DFT results

Within PBEsol, LaMg2Al3 [P6/mmm] is found to have a ΔE_f of -0.18 eV per atom.

Within SCAN, hexagonal Mg14AlSb [P-6m2] (remark: doubtful: it includes the strain energy of another functional's geometry) is found to have a ΔE_f of -0.03 eV per atom.

Within WC, violarite (FeNi2S4) (remark: doubtful: it includes the strain energy of another functional's geometry) is found to have a ΔE_f of -0.49 eV per atom.

Within PBEsol, monoclinic Ag2BaSnS4 [C2/m] is found to have a ΔE_f of -0.65 eV per atom.

Within r²SCAN, orthorhombic ordered Nb0.75Ta0.25Si2 [C222] is found to have a ΔE_f of -0.48 eV per atom.

tetragonal Hf2SnSiO8 [I-4m2] was studied in LAK (remark: doubtful: it includes the strain energy of another functional's geometry), where its ΔE_f equals -3.09 eV per atom.

Within revPBE, tetragonal CoZnTe2 [P-4m2] (remark: doubtful: it includes the strain energy of another functional's geometry) is found to have a ΔE_f of -0.12 eV per atom.

Within PBE, monoclinic NiAu2AgSn4 [P2/m] is found to have a ΔE_f of -0.15 eV per atom.

monoclinic ordered Sn0.375Si0.625 [Pm] was studied in LDA (remark: doubtful: it includes the strain energy of another functional's geometry), where its ΔE_f equals 0.14 eV per atom.

Within r²SCAN, orthorhombic HfTa2C3 [Immm] is found to have a ΔE_f of -0.90 eV per atom.

rhombohedral BVCSn [R3m] was studied in PBE+D3(BJ), where its ΔE_f equals 0.24 eV per atom.

orthorhombic AgGaSeS [I2_12_12_1] was studied in LAK (remark: doubtful: it includes the strain energy of another functional's geometry), where its ΔE_f equals -0.66 eV per atom.

Within r²SCAN, trigonal InGa3Al2P6 [P3m1] is found to have a ΔE_f of -0.54 eV per atom.

Within LDA, Pb4P2S5Te2 [R-3m] is found to have a ΔE_f of -0.45 eV per atom.

orthorhombic HfNiSi2 [Pmn2_1] was studied in PET-OMat-S (machine-learned potential), where its ΔE_f equals -0.54 eV per atom.

Within SCAN, cubic ZrMn2 [Fd-3m] (remark: doubtful: it includes the strain energy of another functional's geometry) is found to have a ΔE_f of -0.03 eV per atom. Measurements on ZrMn2 (P63/mmc) find a formation enthalpy of -74.1 kJ/mol (powder, high-temperature direct synthesis calorimetry).